Within PBE, Ge2 Ir1 Ru1 in Pmc2₁, no. 26 is found to have a volume of 15.2 Å³/atom. Within PET-MAD-S 1.6 (machine-learned potential), Ge5SiC2 in R3m is found to have a volume of 16.7 Å³/atom. Within SevenNet-0 (machine-learned potential), TiWC2 in P4/mmm is found to have a volume of 10.3 Å³/atom. A sheet of WSSe (+3.2% biaxial strain in its plane) was studied in PBEsol (remark: doubtful), where its CBM depth below vacuum equals 4.01 eV. Within LDA, tetradymite-type Sb₂SeTe₂ in R3̄m, no. 166 (uniaxially strained by +1.5% along [112̄0]) is found to have a volume of 29.6 Å³/atom. When unstrained Sb2SeTe2 (R-3m) is measured, the volume is 30.32 Å³/atom (302 K, diffraction). Hf2 N4 Ti1 V1 in P2/m, no. 10 (biaxially strained by -2.4% in the (001) plane, cell otherwise fixed) was studied in MACE-MPA-0 (machine-learned potential), where its E_strained − E_unstrained equals 21.77 meV/atom and its average of the two in-plane principal stresses (tension taken as positive) equals -14.77 GPa. Al1 Ga1 In2 O6 in R3, no. 146 was studied in PBE, where its effective mass of electrons equals 0.22 m_e. Within GFN1-xTB (tight binding), C1 N2 Ti2 V1 in C2, no. 5 (atomic ordering with Imm2 symmetry) is found to have a volume of 8.7 Å³/atom. Within PBEsol, Nb1 O4 Y1 in P2₁/c, no. 14 (under biaxial strain of -0.5% in the (100) plane) is found to have a computed E_g (direct) of 2.193 eV. Measurements on unstrained Nb1 O4 Y1 (C2/c) find a band gap of 4.4 eV (transmittance). Within WC, rutile VO₂ in P4₂/mnm, no. 136 (collinear AFM, moments changing sign from one (101) plane to the next) is found to have a volume of 9.6 Å³/atom. When VO2 (P42/mnm) is measured, the volume is 9.77 Å³/atom (diffraction). Within HSE06, H4 K1 N2 Rb1 in Pm, no. 6 (uniaxially strained by +0.75% along [100]) is found to have a computed E_g of 3.68 eV. Within rSCAN, O4 Ti1 W1 in I4̄m2, no. 119 (under biaxial strain of +1.5% in the (001) plane) is found to have a volume of 11.2 Å³/atom. Within MACE-MPA-0 (machine-learned potential), Si1 Sn1 in Pmma, no. 51 (uniaxial [010] strain of -3%, laterally clamped) is found to have an E_strained − E_unstrained of 6.974 meV/atom and a σ_uniaxial (tensile > 0) of -2.821 GPa. B6 Ba1 in Pm3̄m, no. 221 was studied in AM05 (remark: without LO-TO splitting), where its highest Γ-point phonon frequency equals 1143 cm-1. Within PBE, Ti1 Zn2 in P6₃/mmc, no. 194 (uniaxial [112̄0] strain of -1.5%, laterally clamped) is found to have a magnetization M of 0.41 μ_B/atom. Within r2SCAN, Mo1 Ru3 Si3 Zr2 in Amm2, no. 38 (under biaxial strain of +1.5% in the (001) plane) is found to have a lattice parameter along the a axis of 3.777 Å, a lattice constant b of 11.14 Å, a lattice parameter c of 6.611 Å, a ρ of 7.948 g/cm^3, a mean nearest-neighbour distance of 2.532 Å and a min. Si–1NN distance of 2.418 Å. Within HSE06@PBE, AgLiSO4 in P63 (on the lattice of KLiSO4) is found to have a computed E_g (direct) of 4.593 eV. Mo1 Nb1 P3 Ta1 in P3m1, no. 156 was studied in PET-OMat-S (machine-learned potential), where its bulk modulus B_0 equals 195 GPa. Cd3BN3 in P4/mmm (on the lattice of Mn3BN3) was studied in PBEsol, where its mean nearest-neighbour distance equals 1.728 Å and its average Cd-site bond length (first coordination sphere) equals 2.073 Å. Within PBE, Mg1 O5 Zr2 in Cmcm, no. 63 (in the MgTi₂O₅ lattice) is found to have a computed E_g (direct) of 4.666 eV. Within PBE+U, Er1 Fe1 Ge2 O7 in C2/m, no. 12 is found to have a volume of 12.8 Å³/atom. Within PBEsol, a 2D form of Cl2 Pb1 is found to have an average in-plane Young's modulus Y_2D of 15.59 N/m. Cr2 O4 Zn1 in I4₁/amd, no. 141 was studied in r2SCAN, where its highest spin magnetic moment among all atomic sites equals 2.818 Bohr magnetons. Ge1 Sn2 Te3 in P3̄m1, no. 164 (under biaxial strain of +2% in the (112̄0) plane) was studied in PBE (remark: doubtful), where its E_strained − E_unstrained equals 6.826 meV/atom. C7 Hf6 Ti1 in R3̄m, no. 166 was studied in r2SCAN, where its density of states N(E) averaged over approximately E_F ± 0.4 eV equals 0.131 states/eV per atom. PtNi in Pmmn was studied in SevenNet-l3i5 (machine-learned potential), where its formation energy per atom equals 0.03 eV/atom. Measurements on PtNi (P4/mmm) find a formation enthalpy of -19 kJ/mol (298 K, calorimetry). Within LDA, B2 PdMn in Pm3̄m, no. 221 is found to have a magnetization M of 0.00 μ_B/atom. Mg1 Pd2 Sr2 in C2/c, no. 15 was studied in PBEsol, where its density of states N(E) averaged over approximately E_F ± 0.2 eV equals 0.421 states/eV per atom. Cr1 Fe1 N2 in P4̄m2, no. 115 (in the VFeN₂ lattice) was studied in PBEsol, where its magnetization M equals 0.36 μ_B/atom. Mn3TeO6 in R-3 (-0.75% biaxial strain in the (11-20) plane) was studied in PBEsol (remark: not the ground state), where its magnetization M equals 1.50 μ_B/atom. Ge1 Li4 O6 Si1 in Cm, no. 8 (uniaxially strained by +2.4% along [001]) was studied in PBEsol, where its first-shell Si bond distance (max.) equals 1.703 Å and its mean strain normal to the load axis equals -0.594 %. Cl1 P2 Sr1 Ta1 in Ima2, no. 46 was studied in PET-OMAD-S (machine-learned potential), where its min. optical phonon freq. at Γ (imag. as negative) equals -32.41 cm-1.